We ran PW91 on the In3PAs2(010) surface (Imm2, No. 44) (12.8 Å film) and found that its electron affinity is 4.0 eV.

When a neutral Al vacancy in ScGa2AlO6 (R3, No. 146) (40-atom cell, from the pure elements) is calculated with MACE-MPA-0 (machine-learned potential), the defect formation enthalpy ΔHf is 11.0 eV.

We ran PBE+D3(BJ) on a neutral N vacancy (site 6 of 6) in In4GaAlN6 (P3m1, No. 156) (36-atom cell) (remark: doubtful) and found that its cell spin magnetic moment is 0.001 Bohr magnetons and its max. atomic spin moment ms is 0.000 Bohr magnetons.

We ran DFT-PBEsol on the Cs2GeCS(11-20) surface (P-6m2, No. 187) (5.4 Å film) (remark: doubtful: the cells may differ in a second way, such as a distortion that only some of them made, so their differences needn't come from the stated change) and found that its DOS within ~0.2 eV of EF is 1.043 states/eV per atom.

We ran DFT-PBEsol on the In2AlPSb2(010) surface (Cm, No. 8) (8.8 Å film) and found that its γ_surf is 0.5 J/m^2.

When Ta2NbMo4 (Fmm2, No. 42) is calculated with RPBE (remark: doubtful: it includes the strain energy of another functional's geometry), the heat of formation is -0.1 eV atom⁻¹.

We ran DFT-PBE on PtNiSi2 (Pmn21, No. 31) and found that its heat of formation is -0.6 eV atom⁻¹.

We ran DFT-PBE on the ordered Hf0.5Ti0.5Si(010) surface (Pmc21, No. 26) (15.4 Å film) and found that its workfunction is 3.9 eV.

When ScIn2AlO6 (R3) is calculated with DFT (LDA), the electron effective mass m* is 0.33 mₑ.

We ran DFT-PBEsol on the GaAl4P3Sb2(11-20) surface (R3m, No. 160) (8.1 Å film) and found that its mean nearest-neighbour distance is 2.434 Å, its film thickness measured between the outermost atomic centers is 7.376 Å and its minimum atomic pair distance r_min is 2.324 Å.

When the (100) surface of YFe2Si2 (I4/mmm) (9.8 Å film) is calculated with DFT-PBEsol (remark: doubtful), the γ_surf is 2.6 J/m^2.

We ran r2SCAN+D3(BJ) on a nanosheet of brucite MgH2O2 (P-3m1, No. 164) (2 layers) and found that its vertical distance between the top and bottom atoms is 8.591 Å and its average interlayer spacing is 4.603 Å.

When a substitutional P impurity at the Te site (next to 2 Pd and 1 Pt) in PtPdTe2Se2 (Pm, No. 6) (1 in 8) is calculated with DFT-r2SCAN, the energy of substitution is 0.5 eV.

When In substituting for Sn in a sheet of SnO (5.56% In) is calculated with DFT-r2SCAN (remark: doubtful: the average over energy may be far from the value at the Fermi level itself, and can even change the other way), the DOS within ~0.4 eV of EF is 0.082 states/eV per atom.

Experiment gives Si0.5Ge0.5 (alloy, amorphous) an optical gap of 1.43 eV (film, hydrogenated a-Si,Ge:H, about 50 at.% Ge, magnetron sputtered, Tauc plot). We ran GFN1-xTB (tight binding) on In substituting for Si in SiGe (P-6m2) (1 in 18) and found that its theoretical maximum bandgap in the neighbourhood of the Fermi energy is 0.268 eV and its theoretical energy separation between the highest filled and lowest empty states is 0.000 eV.

As measured, Pt (Fm-3m) has a longitudinal speed of sound of 3.96 km/s (298 K), a transverse speed of sound of 1700 m/s (298 K, approximate typical value) and a Debye temperature of 225 K (average value). We ran EAM (force field) on Pt (Fm-3m) and found that its aggregate compressional wave velocity VP is 3.776 km s⁻¹, its speed of sound (shear waves, polycrystal) is 1.444 km s⁻¹ and its Debye temperature from elastic constants is 194.7 K.